Computed values

formula; space group; case; functional; result; observed
Ta2MnFe; P4/mmm; -; DFT (PBE); "density of states within about 0.2 eV of the Fermi energy 0.652 states/eV per atom; DOS spin polarization near E_F 58.33 %; largest on-site spin moment 1.062 μ_B"; -
LaYNi2O6; P4/mmm; -; SevenNet-0 (machine-learned potential); bulk modulus B_0 161 GPa; -
WZ indium phosphide; -; -2% biaxial strain parallel to (0001); PBE+D3(BJ); "strain-induced change in total energy 9.031 meV/atom; average in-plane stress (tensile positive) -2.863 GPa"; -
LaAgW2O8; C2/m; -2% biaxial strain in the (001) plane; HSE06@PBE; calculated VBM–CBM gap 4.63 eV; -
YAgSTe; Pmm2; -1% biaxial strain in the (001) plane; r2SCAN meta-GGA; "lattice parameter a 4.381 Å; cell parameter along the b axis 5.105 Å; c-axis lattice parameter 4.586 Å; density 5.771 g/cm^3; nearest-neighbor distance averaged over all atoms 2.663 Å; shortest Ag nearest-neighbour distance 2.583 Å"; -
LaBiAl2O6; P-3m1; -; revTPSS; electron effective mass m* 0.44 m_e; -
CO2 (carbon dioxide); P3_121; -; DFT (PBEsol); "density 3.397 g/cm^3; nearest-neighbor distance averaged over all atoms 1.394 Å; lattice parameter a 4.028 Å; c-axis lattice parameter 4.593 Å; minimum pair distance r_min around C sites 1.394 Å"; CO2 (dry ice, Pa-3): density 1560 kg/m³
HCdOBr; P6_3mc; -; DFT (PBE); calculated minimum direct band gap 1.600 eV; -
HfZrSi2O8; I-4m2; -; DFT (PBE); calculated VBM–CBM gap 4.60 eV; -
CoCu2; Fm-3m; -; DFT (PBEsol); volume 13.2 Å³/atom; -
rock-salt GaN; Fm-3m; -; GFN1-xTB (tight binding); volume 11.0 Å³/atom; GaN (P63mc): volume 11.52 Å³/atom (diffraction)
NdPt2Si2; I4/mmm; -; DFT (PBEsol); volume 17.1 Å³/atom; -